DFT results

Compound, Symmetry, Theory, Remark, Elastic constant C44 [GPa], Poisson's ratio (Hill average), Longitudinal speed of sound in a polycrystal [km/s], Transverse speed of sound in a polycrystal [km/s], Elastic Debye temperature [K], measured
rocksalt LaO, Fm-3m, AM05, -, 53.46, 0.283, 5.438, 2.994, 389.9, "Debye temperature = 305 K (polycrystal, calorimetric, normal-state heat capacity)"
Ba2ZrRuO6, P4/mmm, SevenNet-0 (machine-learned potential), not the ground state, 68.19, 0.290, 6.180, 3.363, 458.1, -